Static dielectric constant, by material and method

albite NaAlSi3O8
- lab: 6.95 (low albite, 298 K)
- lab: 6 (albite, natural mineral, impurities and moisture may affect value)
- lab: 5.5 (albite, ceramic, microwave frequency)
- lab: 5.63 (albite)
- calculated, r2SCAN: 5.67
- calculated, HSE06: 5.9

tolbachite (CuCl2) (C2/m)
- lab: 10 (at 3 MHz)
- calculated, r2SCAN+rVV10 and HSE06: 5.92

Gd3Ga5O12 (Ia-3d)
- lab: 12.08 (garnet, single crystal, 298 K)
- calculated, r2SCAN, with HSE06's ε∞: 12.81
- calculated, r2SCAN and HSE06: 12.8

SrGeO3 (Pm-3m)
- lab: 100 (perovskite, approximate, powdered compact, capacitance at 100 kHz, decompressed high-pressure phase, far-IR reflectivity and capacitance)
- calculated, LDA: 21.1
- calculated, r2SCAN+D4: 19.8
- calculated, HSE06: 20.9
- calculated, r2SCAN0: 17.9
- calculated, revPBE+D3: 24.1
- calculated, PBEsol: 23.3
- calculated, PBE0: 20.8
- calculated, r2SCAN: 20.4

fergusonite SmNbO4
- lab: 18.8 (ceramic, microwave frequency (GHz))
- lab: 17.3 (polycrystal, 95.6% dense, Hakki-Coleman microwave resonator)
- calculated, HSE06: 20.5
- calculated, r2SCAN: 20
- calculated, LDA: 19.5
- calculated, r2SCANh: 19.6
- calculated, PBEsol: 20.9
- calculated, PBE+D3: 21.6
- calculated, PBE0: 20.3
- calculated, PBE: 20.3

BaSm2ZnO5 (Pnma)
- lab: 19.5 (ceramic, at microwave frequency)
- lab: 18.5 (ceramic, microwave frequency (GHz))
- calculated, PBE0: 23.2
- calculated, revPBE+D3: 24
- calculated, PBE: 27.4
- calculated, r2SCAN: 21.5
- calculated, HSE06: 23.6
- calculated, LDA: 21.7
- calculated, revPBE: 31.3
- calculated, HSE06+D3: 20.1

chalcopyrite ZnGeP2 (I-42d)
- lab: 11.48 (chalcopyrite)
- calculated, PBE: 14.1
- calculated, r2SCAN: 12.2
- calculated, PBEsol: 13.9
- calculated, PBE0: 11.1
- calculated, HSE06: 11.4
- calculated, LDA: 13.8
- calculated, RPBE: 14.1
- calculated, revPBE+D3: 13

spinel MgGa2O4 (Fd-3m)
- lab: 11.7 (spinel)
- lab: 9.3 (spinel, maximum value among ceramics)
- calculated, r2SCAN: 9.6
- calculated, PBEsol: 10.12

Mn4Nb2O9 (P-3c1)
- lab: 16 (ordered corundum-type, ceramic, at microwave frequencies)
- calculated, BLYP: 27.1
- calculated, HSEsol: 17.7
- calculated, LDA: 28.8
- calculated, PBEsol: 25.4
- calculated, PBE: 25.8
- calculated, HSE06: 18.6
- calculated, PBE0: 18.5
- calculated, revPBE: 26.9

Y3Ga5O12 garnet
- lab: 11.56 (ceramic, microwave frequency)
- lab: 12.6 (garnet)
- calculated, PBE: 14.3
- calculated, PBE+D3: 13.6
- calculated, HSE06: 12.6
- calculated, r2SCAN: 12.5
- calculated, HSEsol: 12
- calculated, r2SCAN+D4: 12.3
- calculated, PBE0: 12.5
- calculated, LDA: 12.6

sillenite Bi12TiO20
- lab: 47 (single crystal)
- lab: 46
- lab: 48 (sillenite)
- calculated, r2SCANh: 43.1
- calculated, r2SCAN: 41.6

YAB (YAl3(BO3)4)
- lab: 11.1 (along c, 295 K, parallel-plate capacitor)
- calculated, r2SCANh: 10
- calculated, r2SCAN: 10.19

Pr2NiMnO6 double perovskite
- lab: 23 (dielectric measurement without dispersion)
- calculated, r2SCAN+U, with HSE06's ε∞: 18.6

Ba5Nb4O15 (P-3m1)
- lab: 40 (ceramic, microwave frequency)
- calculated, HSE06+D3: 50.9
- calculated, LDA: 47.9
- calculated, PBEsol: 64.1
- calculated, PBE: 187
- calculated, PBE0: 101
- calculated, HSE06: 104
- calculated, r2SCAN: 73.1
- calculated, r2SCANh: 71.1

beta-BBO (BaB2O4)
- lab: 8.1 (β, single crystal, along c, unclamped (constant stress))
- lab: 6.7 (β, single crystal, in the basal plane, unclamped)
- calculated, PBEsol: 8.191
- calculated, HSE06: 8.2
- calculated, r2SCAN: 7.58

Zn2P2O7 (C2/c)
- lab: 7.5 (α, ceramic, at microwave frequencies, sintered at 875 C for 2 h)
- calculated, r2SCAN: 8.058
- calculated, PBEsol: 8.312